Crystal	Symmetry	Case	expt.	Theory	Remark	Result
KErO2	R-3m	+1.6% uniaxial strain along [0001]	unstrained KErO2 (R-3m): a = 3.43, c = 18.58 Å	PBEsol	-	c 18.70 Å
KAg₃CdC₆N₆	No. 149	+1.5% (0001) biaxial strain, out-of-plane dimension fixed	-	mBJ	-	hole conductivity effective mass (directional harmonic mean) 1.394 mₑ
RuZn₇	No. 225	ε_[001] = -1%, uniaxial	-	r²SCAN	-	density of states within about 0.2 eV of the Fermi energy 0.464 states/eV per atom; applied uniaxial stress (σ > 0 for tension) -1.014 GPa
MnAgTl₂Te₄	No. 121	-	-	PBEsol	-	net magnetization 0.50 μB/atom
RhSnTe	No. 14	-	-	PBEsol	-	enthalpy of formation -0.52 eV/atom
ilmenite-type lithium niobate	-	ε_[1-100] = +0.75%, uniaxial	unstrained LiNbO3 (R-3): volume 11.26 Å³/atom (diffraction)	r²SCAN	-	V/N 11.1 Å3/atom
copper molybdate-III	No. 2	+1% biaxial strain parallel to (001)	-	PBEsol	-	net magnetization 0.00 μB/atom
Hf₂Ge	No. 140	+1.6% (110) biaxial strain, out-of-plane dimension fixed	unstrained Hf2Ge (I4/mcm): band gap 0 eV (metallic, no gap)	r²SCAN	-	computed energy gap 0.00 eV
Cs₂GaH₄F	No. 123	-	-	PBEsol	-	second-order elastic constant C13 12.67 GPa; second-order elastic constant C33 66.84 GPa; second-order elastic constant C44 13.69 GPa; median energy of optical transitions 7.580 eV; ν_VRH 0.245; polycrystalline P-wave velocity 3.183 km s⁻¹
Mo₂Al₃	No. 139	-2.4% biaxial strain parallel to (001)	-	AM05	-	density of states within about 0.2 eV of the Fermi energy 0.595 states/eV per atom
AlB2N3	P63/m	-	-	M08-SO	-	computed direct band gap 6.648 eV
Mg2SeTe	Pmc21	Pm order with 67% unlike pairs	-	PBEsol	doubtful: a label or description may not fit the structure that was computed	computed energy gap 2.15 eV